Calculated properties

Formula & Symmetry & System & Functional & Remark & Result & experiment \\
\hline
In2PAs & #156 & V_{As}[0] center (site 3 of 4), 48-atom cell & TM & doubtful: the moment doesn't fit the electron count, so bands are partly filled on this k-mesh & net spin moment of the cell 0.877 μB; largest spin moment on one atom 0.096 μB & - \\
Sr2CN2F2 & #164 & (11-20) face, 4.0 Å film & optB88-vdW & - & electron affinity 1.76 eV & - \\
In3Al2P4Sb & #8 & V_{In}[0] center (site 3 of 3), 30-atom cell, from the pure elements & HSE06 & doubtful: it includes the strain energy of another functional's geometry & defect formation energy 4.76 eV & - \\
B2 iron monoaluminide & - & - & PBEsol+DMFT & - & largest lasting moment of a d shell in the paramagnet 0.559 μB; largest instantaneous moment of a d shell 1.721 μB & - \\
YBi3O4Se2 & #38 & - & SG4 & - & hole mass (harmonic mean over directions) 0.513 m_e; energy of mixing from Bi2O2Se and Y2O2Se in the I4/mmm structure 6.733 meV/atom & - \\
wurtzite beryllium oxide & - & Sb_{Be} center, 1 in 24 & PET-OMat-S (machine-learned potential) & - & substitution energy 9.78 eV & - \\
La6YS8 & #139 & Y_{La}[0] center, 30-atom cell, from the pure elements & LDA & doubtful: it includes the strain energy of another functional's geometry & defect formation energy 0.44 eV & - \\
cesium hexachlororuthenate(IV) (Cs2RuCl6) & #225 & (110) face, 3.6 Å film & AM05 & - & work function 5.12 eV & - \\
Sr2ScSbO6 & P21/c & (010) surface, 11.4 Å film & MS1 & - & electron affinity 3.24 eV & - \\
RbMoPO5Cl & #129 & (100) face, 12.9 Å film & PBEsol & - & net moment 0.11 μB per atom & - \\
MnCo2Ge & #123 & - & PBEsol & - & energy of formation -0.21 eV per atom & MnCo2Ge (Fm-3m): formation enthalpy -127 kJ/mol (give or take 0.031, at 298 K, by direct synthesis calorimetry) \\
W6Ag & #12 & (001) face, 10.5 Å film & PBEsol & - & density of states within about 0.2 eV of the Fermi level 0.964 states/eV per atom & - \\
LiInP2O7 & P21 & Na substituting for Li, 1 in 6 & HSE06 & - & substitution energy 0.35 eV & - \\
CeOBiS2 & #129 & (100) face, 4.0 Å film & PBEsol & - & spin polarisation near the Fermi level 87.37 %; largest spin moment on one atom 0.647 μB & - \\
LaPtGeSi & #11 & Pb_{Ge} center, 1 in 8 & AM05 & - & density of states within about 0.4 eV of the Fermi level 0.368 states/eV per atom & - \\
copper(II) tantalate (CuTa2O6) & #2 & - & rMS-RPBEl & not the ground state & net moment 0.11 μB per atom & - \\